Simulation summary

crystal  space group  system  theory  remark  result  observed
InB3N4  #215  +1.5% (001) biaxial strain, out-of-plane dimension fixed  r2SCAN  -  mean electron mass 0.83 m_e  -
rock-salt ZrN  Fm-3m  -1% biaxial strain in the (001) plane  PBEsol  -  density 7.529 g/cm³; mean distance to the nearest neighbour 2.253 Å; shortest distance from Zr to its first shell of neighbours 2.253 Å; longest distance from Zr to its first shell of neighbours 2.285 Å; strain normal to the (001) plane 0.405 %  unstrained ZrN (cubic, Fm-3m): density = 7.09 g/cm³ (298 K)
hcp Tl  -  under 1 GPa  r2SCAN  -  density of states within about 0.2 eV of the Fermi level 0.402 states/eV per atom; mean Fermi velocity 11.68 10⁵ m/s  -
Ga2S3  #167  lattice parameters set to In2S3 values  PBEsol  -  mean distance to the nearest neighbour 2.607 Å; mean distance from the Ga site to its 6 nearest neighbours 2.613 Å  -
zinc-blende CdS  F-43m  at 8 GPa  PBE  -  hole mass (harmonic mean over directions) 0.307 m_e  CdS (wurtzite, zincblende) at ambient pressure: hole mass = 0.8 m_e (300 K)
B1 LiCl  -  -  PBEsol  -  bulk modulus 35 GPa  bulk modulus = 29.8 GPa
B1 LaP  -  -  PBEsol  doubtful  density of states within about 0.2 eV of the Fermi level 0.114 states/eV per atom  -
GaAl2Sb2As  #119  -  GW (G0W0@PBEsol)  -  calculated band gap 1.04 eV  -
zinc-blende GaAs  -  [110] axis strained uniaxially by +2.4%  PBEsol  -  density 5.153 g/cm³; mean distance to the nearest neighbour 2.465 Å; shortest distance from As to its first shell of neighbours 2.465 Å; longest distance from As to its first shell of neighbours 2.484 Å; mean transverse strain -0.585 %  unstrained GaAs (zincblende, F-43m): density = 5.317 g/cm³
GaAlAs2  R-3m  -  PBEsol  -  density of states within about 0.2 eV of the Fermi level 0.502 states/eV per atom; mean Fermi velocity 7.447 10⁵ m/s  -
purple plague (AuAl2)  #225  -  PBE  -  density of states within about 0.2 eV of the Fermi level 0.303 states/eV per atom; mean Fermi velocity 10.89 10⁵ m/s  -
TiTaMo2  #99  -  r2SCAN  -  volume 16.3 Å³/atom  -
D022 NbAl3  I4/mmm  -1% uniaxial strain along [110]  PET-MAD-S 1.6 (machine-learned potential)  -  energy relative to the unstrained cell 1.374 meV/atom; uniaxial stress, positive in tension -2.896 GPa  -
HfNbGe2  #123  -  r2SCAN  -  resistivity times mean free path, ρλ (mean over directions) 13.32 10⁻¹⁶ Ω m²; resistivity times mean free path, ρλ (in the basal plane) 14.51 10⁻¹⁶ Ω m²; resistivity times mean free path, ρλ (along c) 11.45 10⁻¹⁶ Ω m²; Poisson's ratio (Hill average) 0.303; longitudinal speed of sound in a polycrystal 4.863 km/s; transverse speed of sound in a polycrystal 2.587 km/s  -
K2MgCl4  #139  -  PBEsol  -  volume 26.6 Å³/atom  -
NiSi2  Fm-3m  -2.25% uniaxial strain along [001]  PBE  -  density of states within about 0.2 eV of the Fermi level 0.298 states/eV per atom; mean Fermi velocity 6.786 10⁵ m/s; Drude plasma energy (mean over directions) 5.629 eV; Drude plasma energy (in the basal plane) 5.698 eV; Drude plasma energy (along c) 5.487 eV; resistivity times mean free path, ρλ (mean over directions) 12.67 10⁻¹⁶ Ω m²  unstrained NiSi2 (Fm-3m): plasma energy = 4.6 eV (Drude fit to optical constants); unstrained NiSi2 (Fm-3m): plasma energy = 4.6 eV
Rb2PdF6  #225  -  PBEsol  -  energy of formation -2.12 eV/atom  -
A15 V3Sn  Pm-3n  -  PET-OMAD-S (machine-learned potential)  -  energy of formation -0.11 eV/atom  formation enthalpy = -66.9 kJ/mol (cubic, 298 K)
B2 ScAl  Pm-3m  -  SevenNet-0 (machine-learned potential)  -  volume 19.4 Å³/atom  -
ScAlN2  P3m1  -4.5% biaxial strain in the (0001) plane  PBE  -  volume 12.0 Å³/atom  -
wurtzite InN  #186  [0001] axis strained uniaxially by -0.5%  PBE+D4  -  energy relative to the unstrained cell 0.238 meV/atom; uniaxial stress, positive in tension -0.826 GPa  -
YPt5  #191  -  PBEsol  -  density of states within about 0.2 eV of the Fermi level 0.685 states/eV per atom; Drude plasma energy (mean over directions) 5.301 eV; Drude plasma energy (in the basal plane) 4.650 eV; Drude plasma energy (along c) 6.409 eV; resistivity times mean free path, ρλ (mean over directions) 9.588 10⁻¹⁶ Ω m²; resistivity times mean free path, ρλ (in the basal plane) 12.47 10⁻¹⁶ Ω m²  -
RuPtAgAl  #216  -  PET-OMAD-S (machine-learned potential)  -  lowest optical phonon at the zone centre (negative if imaginary) 140.3 cm⁻¹  -
cassiterite (SnO2)  -  +0.75% equibiaxial strain in (001)  PBE  -  mean electron mass 0.16 m_e  unstrained SnO2 (P42/mnm): electron mass = 0.3 m_e (density-of-states)
antifluorite Na2Se  Fm-3m  +0.5% biaxial strain in the (111) plane  PBE0@PBE  -  calculated smallest direct gap 3.612 eV  -
stishovite (SiO2)  P42/mnm  at 16 GPa  PBEsol  -  bulk modulus 368 GPa  SiO2 (rutile-type (stishovite), P42/mnm) at ambient pressure: bulk modulus = 309.9 GPa (300 K, X-ray diffraction in diamond anvil cell)
PtGa  #198  -  PET-OMAD-S (machine-learned potential)  -  volume 14.7 Å³/atom  -
Ta2Mo3  #166  -  BLYP  -  calculated band gap 0.00 eV  -
Ca2NCl  #166  -  vdW-DF2  -  lowest optical phonon at the zone centre (negative if imaginary) 122.9 cm⁻¹  -
zinc-blende ZnSe  #216  [001] axis strained uniaxially by -2%  Stillinger-Weber (force field)  -  energy relative to the unstrained cell 1.727 meV/atom; uniaxial stress, positive in tension -1.204 GPa  -
LaIn3  #221  [110] axis strained uniaxially by +3%  revPBE  -  density of states within about 0.2 eV of the Fermi level 0.526 states/eV per atom  -
Pt2Cu  P-3m1  -  LDA  -  density of states within about 0.2 eV of the Fermi level 0.957 states/eV per atom; mean Fermi velocity 4.720 10⁵ m/s; Drude plasma energy (mean over directions) 7.715 eV; Drude plasma energy (in the basal plane) 8.247 eV; Drude plasma energy (along c) 6.522 eV; resistivity times mean free path, ρλ (mean over directions) 5.422 10⁻¹⁶ Ω m²  -